Simulation summary

| formula | space group | system | theory | calculated VBM–CBM gap [eV] | measured |
|---|---|---|---|---|---|
| ZrAgSi₂ | P4/nmm, #129 | [110], [001] shear strain component = +5.4% | TPSS | 0.0 | - |
| Re₃B | Cmcm, #63 | uniaxial strain ∥ [100]: +1% | GGA-PBE | 0.0 | unstrained Re3B (Cmcm): band gap = 0 eV (a metal, no gap) |
| Ba₃Mg₂Hf₃As₁₀ | Amm2, #38 | - | revPBE | 0.0 | - |
| Hf₂P | P6̄2m, #189 | - | MS2 | 0.0 | - |
| Nb₂WMo₃ | Cmm2, #35 | -3% (001) biaxial strain | LDA | 0.0 | - |
| V₂CO | R3̄m, #166 | -3% (0001) biaxial strain | GGA-PBE | 0.0 | - |
| antiperovskite Ni₃ZnN | - | lattice fixed to that of Mn₃ZnN | LDA | 0.0 | unstrained Ni3ZnN (perovskite, Pm-3m): band gap = 0 eV (a metal, no gap) |
| Ba3SrO2I4 | Cm | - | HSE06@PBE | 4.4 | - |